[r2SCAN] Ni-Au-Cu-Sn compound Ni2Au3CuSn6 (space group P-31m): volume = 19.8 Å³ per atom
[HSE06] AgRb2PS4 (space group P-1): volume = 28.5 Å³ per atom
[r2SCAN] Ag2Pt4SeS5 (space group Cm): volume = 19.1 Å³ per atom
[MACE-MPA-0 (machine-learned potential)] Pb5Sn2Se7 (space group C2/m): volume = 29.5 Å³ per atom
[MS-B86bl] Hf-Ti-Sn compound HfTiSn (space group P-62m): volume = 20.3 Å³ per atom
[PET-OMat-S (machine-learned potential)] Zr2TiV3N8 (zirconium titanium vanadium nitride) (space group Cm): volume = 10.0 Å³ per atom
[PET-OMAD-S+D3(BJ) (machine-learned potential)] InGaSe2 (indium gallium selenide) (space group P3m1): volume = 25.0 Å³ per atom
[optPBE-vdW] MgHg2S3 (magnesium mercury sulfide) (space group Cmc2_1): volume = 25.8 Å³ per atom
[r2SCAN] Al3ScGa2N4P2 (space group Cm): volume = 14.4 Å³ per atom
[PET-OMat-S (machine-learned potential)] Nb-Co-Ag compound Nb3Co4Ag (space group C2/m): volume = 14.3 Å³ per atom
[PET-MAD-S 1.6 (machine-learned potential)] Zr-Zn compound Zr5Zn (space group P4/mmm): volume = 21.9 Å³ per atom
[r2SCAN] Co-Pt-Cu compound CoPtCu (space group I4mm): volume = 12.8 Å³ per atom
[r2SCAN] Cd2AgCu3Ge2Se4Te4 (space group P1): volume = 26.6 Å³ per atom
[PET-OMat-S (machine-learned potential)] Sc2Hf2CoIrCu2 (space group P-4m2): volume = 16.7 Å³ per atom
[r2SCAN] Al3InAs2P2 (space group Pmm2): volume = 22.8 Å³ per atom
[r²SCAN+D3(BJ)] 1T-TaS2 (space group P-3m1): volume = 19.3 Å³ per atom [measured: TaS2 (Fmm2): volume = 35.06 Å³/atom (diffraction)]